Computed values

Zr2As [I4/mmm], at 4 GPa
functional: HSE06
remark: without LO-TO splitting
highest zone-center phonon: 296 cm-1

Ti2Rh2SbAs [P-4m2]
functional: PBEsol
remark: doubtful
electron effective mass: 0.62 m_e

PS2 [C2/m]
functional: HSE06+D3(BJ)
remark: without LO-TO splitting
highest zone-center phonon: 549 cm-1

TaPd3 [I4/mmm], on the lattice of TaNi3
functional: HSE06
calculated band gap: 0.0 eV

Sn5Ge4Pb3 [Cm]
functional: r²SCAN
mean distance from the Pb site to its 4 nearest neighbours: 2.829 Å

CsIBr2 [R-3m]
functional: HSEsol
elastic constant C13: 3.97 GPa
elastic constant C33: 25.15 GPa
elastic constant C44: 4.82 GPa
Poisson's ratio (Hill average): 0.283
longitudinal speed of sound in a polycrystal: 1.982 km/s
transverse speed of sound in a polycrystal: 1.090 km/s

PtPd2Si2 [P4/mbm]
functional: OFR2
density of states within about 0.2 eV of the Fermi level: 0.184 states/eV per atom

Sr4SSe3 [R-3m]
functional: r2SCAN+D3(BJ)
lowest optical phonon at the zone centre (negative if imaginary): 64.63 cm⁻¹
mean electronic relative permittivity: 4.627
long-wavelength refractive index (mean over directions): 2.151
birefringence (extraordinary less ordinary index): -0.002

Sc3S4 [I4/mmm], +0.8% biaxial strain in the (100) plane
functional: PBEsol
resistivity at 300 K: 24 μΩ cm

beta-ZrSi [Cmcm], +2.4% uniaxial strain along [010]
functional: HISS
density of states within about 0.2 eV of the Fermi level: 0.209 states/eV per atom
mean Fermi velocity: 6.314 10⁵ m/s
energy relative to the unstrained cell: 10.29 meV/atom
uniaxial stress, positive in tension: 7.734 GPa

CsPbInCl6 [P312], -2.4% uniaxial strain along [11-20], other dimensions held
functional: MACE-MPA-0 (machine-learned potential)
lowest optical phonon at the zone centre (negative if imaginary): 20.72 cm⁻¹

2H-WS2 [P63/mmc]
functional: vdW-DF
volume: 20 Å³/atom
experiment: volume 17.68 Å³/atom (diffraction)